[DFT (r2SCAN)] Nb4As3P [No. 5]: atomic volume = 17 Å³/atom
[hybrid DFT (HSE06)] GaAl3SbAs3 [No. 160], uniaxial [1-100] strain of -2.4%: atomic volume = 24 Å³/atom
[r2SCAN+rVV10] Ag10PtAu [Fmmm]: atomic volume = 17 Å³/atom
[CHGNet 0.3.0 (machine-learned potential)] monoclinic HfO2 [No. 14]: atomic volume = 12 Å³/atom; vs experimental value: volume = 11.53 Å³/atom (diffraction)
[MACE-MPA-0 (machine-learned potential)] CsK2AsO4 [No. 121], 10 GPa: atomic volume = 17 Å³/atom
[r2SCAN+SOC] YAgZnAl2 [No. 107]: atomic volume = 19 Å³/atom
[HSEsol] Hf2CrIn [No. 65]: atomic volume = 19 Å³/atom
[hybrid DFT (HSE06)] Nb3Cu2AuZn6 [No. 65]: atomic volume = 15 Å³/atom
[DFT-PBEsol] GePb5C2 [No. 25]: atomic volume = 25 Å³/atom
[HSE06+D3] BeSe [No. 164]: atomic volume = 18 Å³/atom
[WC] B3 CaO: atomic volume = 17 Å³/atom; vs experimental value: CaO (Fm-3m): volume = 13.97 Å³/atom (293 K, diffraction)
[DFT (r2SCAN)] W, uniaxial [111] strain of -0.5%: atomic volume = 16 Å³/atom; vs experimental value: unstrained W (Im-3m): volume = 15.85 Å³/atom (298 K, diffraction)
[DFT-PBEsol] NiAlGe [F-43m], +0.8% uniaxial strain along [110]: atomic volume = 15 Å³/atom
[r2SCAN+D3(BJ)] Ba3AsBr3 [No. 221]: atomic volume = 41 Å³/atom
[WC] LaCuRhGe2 [No. 119]: atomic volume = 18 Å³/atom
[DFT-PBEsol] AlLaSn [No. 129]: atomic volume = 26 Å³/atom
[SOGGA11-X] Mg3S2Se [No. 160]: atomic volume = 24 Å³/atom
[DFT (LDA)] Rh4Zn3Al [No. 139]: atomic volume = 13 Å³/atom
[rigid-ion Morse (force field)] lithium niobate-type ZnGeO3, uniaxial [11-20] strain of -2%: atomic volume = 9 Å³/atom
[DFT-PBEsol] Ga3AlSb4 [No. 38], uniaxial [001] strain of +1.2%: atomic volume = 29 Å³/atom
[Stillinger-Weber (force field)] Cd3HgSTe3 [No. 6], 6 GPa: atomic volume = 28 Å³/atom
[SOGGA11] monoclinic Ag2CO3, 8 GPa: atomic volume = 13 Å³/atom; vs experimental value: Ag2CO3 (P21/m) at ambient pressure: volume = 12.57 Å³/atom (diffraction)
[DFT (r2SCAN)] Ti2RuZn [No. 123], uniaxial [001] strain of +2%: atomic volume = 15 Å³/atom
[DFT (r2SCAN)] MgGeAs2O8 [No. 12]: atomic volume = 11 Å³/atom